First-principles data

Compound	Symmetry	Case	Method	Remark	Volume [Å³/atom]	measured
Mo1 S2 Se2 V1	P3m1	under 3 GPa	LDA	-	16.9	-
ZrSn2S6	C2/m	-	LDA	-	21.5	-
Lu1 Na1 O2	P63/mmc	-	N12	-	13.2	-
A15 V3Ge	Pm-3n	-	HSEsol	-	12.8	volume = 13.69 Å³/atom (diffraction)
Sc2As	P4/nmm	-	mBEEF	-	20.0	-
La1 Ni1 Sb1	F-43m	-	PBEsol	-	23.1	-
ordered NaIn0.5Ga0.5Se2	I-4	-	HSE06	-	28.8	-
Be3 N2	P63/mmc	-	PET-OMAD-S (machine-learned potential)	-	6.8	Be3 N2 (Ia-3): volume = 6.75 Å³/atom (diffraction)
La2ScGa2	Immm	-	r2SCAN+SOC	-	27.2	-
Be1 Cd1 S1 Se1	Pmm2	-	PBEsol	-	20.4	-
La1 O2 Y1	R-3m	under 4.5 GPa	SevenNet-0+D3(BJ) (machine-learned potential)	-	19.7	-
ordered GaP0.8Sb0.2	Imm2	+0.5% equibiaxial strain in (100)	GFN1-xTB (tight binding)	-	23.8	-
Mo1 Pt3	R-3m	-	r2SCAN	-	15.3	-
Ca2AuCu3	Cm	-	PET-OMat-S (machine-learned potential)	-	19.6	-
Al1 Cu1 Ni1	P4mm	-	SevenNet-0 (machine-learned potential)	-	12.4	-
BaTiS3	R-3c	-	PET-OMat-S (machine-learned potential)	-	22.7	BaTiS3 (P63/mmc): volume = 22.92 Å³/atom (diffraction)
Ba2SnO4	Pbam	-	vdW-DF3-opt2	-	16.8	Ba2SnO4 (I4/mmm): volume = 16.17 Å³/atom (diffraction)
Cl2 Li1 Tl1	Cmcm	-3% equibiaxial strain in (010)	PBEsol	-	24.1	-
Cr1 Mn3 Mo2	R-3m	-	MACE-MPA-0 (machine-learned potential)	-	12.8	-
N2IBrCl2	P-1	-	PET-OMat-S+D3(BJ) (machine-learned potential)	-	29.9	-
Mg2CdZnSe2S2	C2	-	vdW-DF	-	26.3	-
BaLa2Cd	P4mm	-	PET-MAD-S 1.6 (machine-learned potential)	-	37.1	-
B4 Rh2 Ta1	Immm	-	HSE06	-	9.4	-
Ba2BiSbO5	P21	-	HSE06	-	18.5	-
Ag1 P1 S1	Pnma	-2.4% equibiaxial strain in (001)	HSE06	-	20.5	-
Au7 Co1	Fm-3m	-	PBEsol	not the ground state	16.4	-
Ni2 O6 Sb1 Sc1	R3	-0.5% equibiaxial strain in (11-20)	r2SCAN	not the ground state	10.8	-
K2SeI4	I4/mmm	-	r2SCAN-L	-	43.0	-
Hf2 Se4 Ta1 Te2	P3m1	-	r2SCAN+D3(BJ)	-	25.8	-
Se2 Te1 Y2	Immm	-	LDA	-	29.8	-
Li1 Ni1 Sc1 Sn1	F-43m	-	rVV10	-	16.0	-
Co1 In4 Ni1 Y2	Amm2	-	HISS	-	20.3	-